First-principles data

Al2NP(010) surface (No. 8), 5.2 Å thick film / GGA-PBEsol / calculated E_g^dir: 1.000 eV
CdIn4As4Se(11-20) surface (No. 160), 8.6 Å thick film / HSE06 / calculated E_g^dir: 1.487 eV
MoTe2 (P63mc) / LDA / calculated E_g^dir: 1.135 eV; vs experiment: MoTe2 (P63/mmc): smallest direct gap 1.03 eV (room-temperature photoluminescence)
LiYI4 (P2/m), sheet, 1 layer / HSE06+D3 / calculated E_g^dir: 3.300 eV
Hf2Zr3S7Se3 (No. 8), two-dimensional (2D) nanosheet, 1 ML / rev-vdW-DF2 / calculated E_g^dir: 0.849 eV
delafossite ScCuO2 (R-3m), (11-20) surface, 8.0 Å film / HISS / calculated E_g^dir: 4.081 eV; vs experiment: bulk ScCuO2 (3-layer polytype, R-3m): optical gap 3.88 eV (powder, UV-vis absorption spectra)
radium beryllium phosphide RaBe2P2 (No. 139), (100) surface, 5.6 Å thick film / BEEF-vdW (remark: doubtful: the gap is so narrow that the bands may be crossed or inverted) / calculated E_g^dir: 0.295 eV
ordered Hg0.6Zn0.4Te (No. 119) / HISS / calculated E_g^dir: 0.961 eV / hole eff. mass (directional harmonic avg.): 0.146 m0
Y2Sc5N7 (C2/m), (001) surface, 14.3 Å film / HISS+SOC / calculated E_g^dir: 1.991 eV
zinc rhenium oxide ZnRe2O8 (No. 164), two-dimensional (2D) nanosheet, 2L / LDA / calculated E_g^dir: 4.023 eV
CsO3Br(11-20) surface (No. 160), 6.4 Å thick film / PBEsol+D3 / calculated E_g^dir: 4.777 eV
ordered Sn0.25Ge0.75(110) surface (No. 25), 10.6 Å slab, dangling bonds saturated with H / HSE06 / calculated E_g^dir: 1.482 eV
molybdenum rhenium sulfide MoReS4 (No. 6), two-dimensional (2D) nanosheet, 2L / HSE06+D3(BJ) / calculated E_g^dir: 1.186 eV / hole eff. mass (directional harmonic avg.): 0.847 m0
Ca2SF2(10-11) surface (No. 164), 9.0 Å thick film / HISS / calculated E_g^dir: 1.961 eV
AgCuO2 (P21/c), (010) surface, 6.5 Å film / r²SCAN / calculated E_g^dir: 0.347 eV
silver thallium oxide AgTlO2 (No. 166), (11-20) surface, 12.0 Å thick film / HSE06 / calculated E_g^dir: 0.720 eV